compound; symmetry; theory; calculated lowest direct bandgap [eV]; experiment
Rb3Pd2Sc3Se10; Cm; DFT-HSE06; 1.02; -
niobium oxytrifluoride (NbOF3); C2; DFT-HSE06; 5.70; -
VCd2BiO6; Cmc21; DFT-HSE06; 3.56; band gap 2.78 eV (powder, 295 K, diffuse reflectance)
AgRe3Se5; P-1; DFT-HSE06; 0.98; -